Computed values

Within hybrid DFT (HSE06), wurtzite GaN (P63mc) (+1.2% uniaxial strain along [1-100]) is found to have a theoretical band gap of 3.12 eV. Measurements on unstrained GaN (wurtzite, P63mc) find a band gap of 3.4 eV (at Γ).
CdSnZn2Te4 (I-4) (+1.5% uniaxial strain along [001], other dimensions held) was studied in evGW@r2SCAN, where its theoretical band gap equals 1.21 eV.
BaSn2S3 (barium tin sulfide) (I4/mmm, #139) was studied in DFT (PBEsol), where its theoretical band gap equals 0.27 eV.
Ga4PAs2Sb (I-4, #82) was studied in hybrid DFT (HSE06), where its theoretical band gap equals 1.22 eV.
Ba3Sr5Ge16 (barium strontium germanide) (Pm, #6) was studied in vdW-DF-C09 (remark: doubtful: the cells may differ in a second way, such as a distortion that only some of them made, so their differences needn't come from the stated change), where its theoretical band gap equals 0.33 eV.
Within hybrid DFT (HSE06), SrO (F-43m) (on the lattice of BaO) is found to have a theoretical band gap of 3.24 eV. When unstrained SrO (Fm-3m) is measured, the band gap is 5.8 eV.
Within r2SCANh, MgZn6O7 (magnesium zinc oxide) (Imm2, #44) is found to have a theoretical band gap of 2.29 eV.
Within r2SCAN+D4, Si2Se3S (P2_1, #4) is found to have a theoretical band gap of 2.75 eV.
Within r2SCAN+D3(BJ), Bi3AsSe6 (R3m, #160) ((0001) plane strained biaxially by +1%) is found to have a theoretical band gap of 0.30 eV.
Within hybrid DFT (HSE06), Rb2SnCl2I4 (C2/m, #12) is found to have a theoretical band gap of 1.73 eV.
Within DFT (PBEsol), Sr3Se2Te (P-3m1) is found to have a theoretical band gap of 1.60 eV.
α-SnS (Pnma) (+2.4% biaxial strain in the (010) plane) was studied in ωB97X, where its theoretical band gap equals 5.53 eV. As measured, unstrained SnS (alpha-SnS, orthorhombic Pnma) has a band gap of 1.05 eV.
Within DFT (PBEsol), MgZnO2 (P-4m2) (at 3 GPa) is found to have a theoretical band gap of 1.95 eV. In experiments on Mg0.5Zn0.5O (alloy), the band gap is 4.5 eV (film, metastable solid solution).
intermetallic BaSr2La (P4/mmm, #123) was studied in DFT (r2SCAN), where its theoretical band gap equals 0.00 eV.
Sr4SnTe5 (strontium tin telluride) (I4/mmm, #139) (under uniaxial strain of -0.75% in the [001] direction) was studied in GW (G0W0 from PBE), where its theoretical band gap equals 1.23 eV.
Cd4SnS3Se2 (Imm2, #44) (fixed Pb4SnS3Se2 cell) was studied in hybrid DFT (HSE06) (remark: doubtful), where its theoretical band gap equals 0.73 eV.